First-principles data

Calculations on 6H-zinc(II) sulfide in P63mc, No. 186 with SevenNet-0 (machine-learned potential) yield a volume of 20.3 Å³/atom. In experiments on ZnS (4-layer polytype, P63mc), the volume is 19.81 Å³/atom (diffraction). With PBEsol, we obtain for pyrite-type copper disulfide a volume of 15.6 Å³/atom. In the lab, it shows a volume of 16.17 Å³/atom (diffraction). Calculations on Sn2SSe in P21/m, No. 11 with rev-vdW-DF2 yield a volume of 26.1 Å³/atom. Calculations on boron phosphide in P-6m2, No. 187 with rev-vdW-DF2 yield a volume of 16.1 Å³/atom. In experiments on BP (F-43m), the volume is 11.68 Å³/atom (diffraction). With PBEsol, we obtain for Mg2Ag in P63/mmc, No. 194 a volume of 20.1 Å³/atom. Calculations on elemental silver in Fm-3m, No. 225 with PBEsol yield a volume of 16.6 Å³/atom. In the lab, it shows a volume of 16.87 Å³/atom (diffraction). With PBEsol, we obtain for AlScYLaO6 in I-4, No. 82 a volume of 11.5 Å³/atom. Calculations on CdZn5Se3Te3 in P31m, No. 157 with Stillinger-Weber (force field) yield a volume of 26.4 Å³/atom. With SevenNet-l3i5+D3(BJ) (machine-learned potential), we obtain for Rb3B2Ta3O12 in P-62m, No. 189 a volume of 13.6 Å³/atom. Calculations on Fe4Sr2P3Br3 in Amm2, No. 38 with PBEsol yield a volume of 20.9 Å³/atom. With MACE-MPA-0 (machine-learned potential), we obtain for TiNiSi in P4/nmm a volume of 13.4 Å³/atom. Measurements on TiNiSi (Pnma) find a volume of 13.19 Å³/atom (diffraction). With PET-OMat-S (machine-learned potential), we obtain for InZnNiSb in P3m1, No. 156 a volume of 19.8 Å³/atom. Calculations on GaInSb2 in P3m1, No. 156 with PET-OMAD-S+D3(BJ) (machine-learned potential) yield a volume of 30.4 Å³/atom. With r2SCAN, we obtain for Y2AsPO8 in I-4m2, No. 119 a volume of 12.6 Å³/atom. With LDA, we obtain for GeScBiTe4 in I-4m2, No. 119 a volume of 29.7 Å³/atom. Calculations on Hf2Te2H3F in Fmmm, No. 69 with PET-MAD-S 1.6 (machine-learned potential) yield a volume of 22.1 Å³/atom.